DFT results

* Cd₂PI (#160), +3% axial strain in the [1-100] direction: PBEsol cell volume per atom 31.0 A^3/atom
* Si (#206), at a pressure of 4.5 GPa: WC (remark: without LO-TO splitting) highest Γ-point phonon frequency 495 cm^-1 [expt.: Si (Fd-3m) at ambient pressure: highest zone-centre phonon = 521 cm⁻¹ (at room temperature, by Raman spectroscopy)]
* Co3PtSi8 (C2/m): GFN1-xTB (tight binding) cell volume per atom 14.6 A^3/atom
* thortveitite-type In₂Si₂O₇, lattice parameters set to Y₂Si₂O₇ values: r2SCAN conduction-band effective mass 0.35 m0
* ordered Zr₀.₅Ti₀.₅O₂ (#115): PBE cell volume per atom 10.8 A^3/atom
* BaMn₂As₂ (#139), (001) biaxial strain, ε = +0.5%: LDA (remark: doubtful) average DOS within approximately ±0.2 eV of the Fermi level 0.353 states/eV per atom
* TiSiC₂ (#156), (0001) biaxial strain, ε = +2%: PBE cell volume per atom 12.0 A^3/atom
* Hf2CrMoN4 (P4mm): PBE (remark: not the ground state) formation energy -1.02 eV atom⁻¹